Simulation summary

4H-germanium / GFN1-xTB (tight binding) / mean atomic volume: 24 Å3/atom [experimental value: Ge (Fd-3m): volume 22.64 Å³/atom (298 K, diffraction)]